* Au$_3$AgIn (space group P3m1, No. 156): GGA-PBE (remark: doubtful) DOS within ~0.4 eV of E$_F$ 0.384 states/eV per atom
* fully lithiated graphite (LiC$_6$), substitutional Mg on the Li site ($\mathrm{Mg_{Li}}$), under -3% of biaxial strain in the (0001) plane, 1 in 6: GGA-PBEsol a 4.180 Å
* wurtzite AlAs (11-20) surface, 16.2 Å film: PET-OMat-S (machine-learned potential) specific surface energy 0.63 J/m²
* CdTe (1 1 0) surface, 11.5 Å film: GGA-PBEsol average nearest-neighbor distance 2.767 Å, height difference between the highest and lowest nuclei in the film 9.576 Å, minimum nearest-neighbour distance 2.746 Å
* YCuAsP (space group P4/nmm, No. 129): PET-OMAD-S (machine-learned potential) arithmetic mean of the Voigt and Reuss shear moduli 58.69 GPa, Hill-averaged Young's modulus 148.1 GPa, C11 198.0 GPa, C12 68.07 GPa, C13 58.75 GPa, C33 169.6 GPa
* CdI2-type FeI$_2$: DFT-LDA (remark: not the ground state) DOS within ~0.2 eV of E$_F$ 1.300 states/eV per atom, average v$_F$ 0.819 10⁵ m/s, spin polarisation of the electronic states near the Fermi level -99.29 %, highest spin magnetic moment among all atomic sites 3.449 μB; vs lab value: ordered moment 3.7 μB (for Fe)
* ScGeBiTe$_4$ (space group R3m, No. 160): rev-vdW-DF2 conduction-band effective mass 0.50 mₑ
* YScN$_2$ (1 1 0) surface (space group P4/mmm, No. 123), 4.7 Å film: PW91 valence band maximum below the vacuum level 2.81 eV
* BaPbV$_2$Se$_6$ (space group P-6m2, No. 187): HSE highest spin magnetic moment among all atomic sites 1.872 μB
* Zr4CrN5 (space group Immm): GGA-PBEsol a 3.169 Å, lattice parameter b 4.510 Å, cell parameter along the c axis 15.73 Å
* LaTaO4 (space group P2/c), (010) surface, 17.0 Å film: GGA-PBEsol valence band maximum below the vacuum level 6.83 eV
* Ru$_3$RhAl$_4$ (space group Im-3m, No. 229), neutral Al vacancy ($\mathrm{V_{Al}}$), 32-atom cell: GGA-PBEsol DOS within ~0.4 eV of E$_F$ 0.740 states/eV per atom
* CdMgTe$_2$ (space group P-4m2, No. 115): GGA-PBEsol a 4.569 Å, cell parameter along the c axis 6.431 Å, calculated density 4.847 g cm⁻³, average nearest-neighbor distance 2.789 Å, Mg–neighbour distance averaged over the 4 closest atoms 2.784 Å
* Fe$_3$Ge (0001) surface (space group P6$_3$/mmc, No. 194), 8.1 Å film: SevenNet-l3i5 (machine-learned potential) specific surface energy 1.13 J/m²
* chalcopyrite CuAlTe$_2$ (1 1 0) surface, 4.2 Å film: GGA-PBEsol electron affinity χ 3.74 eV
* ScAlO$_3$ perovskite (0 0 1) surface (space group Pnma, No. 62), 7.5 Å film: r²SCAN (remark: doubtful: it includes the strain energy of another functional's geometry) specific surface energy 1.94 J/m²
* MnCoNi6 (space group P4/mmm): r²SCAN DOS within ~0.4 eV of E$_F$ 0.845 states/eV per atom, spin polarisation of the electronic states near the Fermi level -63.45 %, highest spin magnetic moment among all atomic sites 3.625 μB
* VNbC$_2$ (space group P-6m2, No. 187), neutral Nb vacancy ($\mathrm{Vac_{Nb}}$), 36-atom cell: r²SCAN DOS within ~0.4 eV of E$_F$ 0.627 states/eV per atom
* NiCu2 (space group Fm-3m), (110) surface, 5.6 Å film: DFT-LDA specific surface energy 1.73 J/m²
* wolframite NiWO$_4$ (0 0 1) surface, 4.9 Å film: GGA-PBEsol specific surface energy 1.20 J/m²
* Hf2ZrS6 (space group R-3), neutral Zr-on-Hf antisite, 36-atom cell: PBE+D3(BJ) average outward relaxation of the first-neighbor shell around the defect 0.019 Å, maximum change in position of a host atom 0.021 Å
* orthorhombic TiNiSi (0 0 1) surface, 10.4 Å film: r²SCAN E$_{vac}$ − E$_F$ 3.92 eV
* tetragonal Cu$_2$S: r²SCAN cell volume per atom 14.6 Å³ per atom; vs lab value: volume 15.02 Å³/atom (diffraction)
* YCuOS (space group Pmm2, No. 25), substitutional F on the O site ($\mathrm{F_{O}}$), under +1.6% of biaxial strain in the (001) plane (on the ordered crystal's own axes), 1 in 8: GGA-PBEsol a 3.880 Å, lattice parameter b 4.301 Å, cell parameter along the c axis 3.997 Å, average distance from the impurity site to the 4 nearest atoms 2.657 Å, lattice volume change on a per-atom basis -0.738 %